Task: estimate the r²SCAN, against HSE06's band edges result for Al on Ti's site in pre-perovskite PbTiO3 in I4/m.
Answer: depth of the deepest CTL from the closest band edge 0.84 eV, donor energy level below the bottom of the conduction band 3.51 eV and acceptor level above the VBM 0.84 eV

Task: estimate the HSE06 result for AlGa3O6 in R3, no. 146.
Answer: calculated minimum direct band gap 5.39 eV
In the lab, Al0.5Ga1.5O3 (alloy, monoclinic beta, C2/m) shows a band gap of 5.15 eV (film, XPS energy loss onset).